Formula  Symmetry  observed  Method  Calculated band gap [eV]
alpha-V2O5  -  optical gap 2.3 eV (orthorhombic layered (Pmmn), single crystal, 300 K, transmission EELS)  DD-r²SCANH  3.73
tetragonal FeSbO4  I4_1md  -  HSE  2.78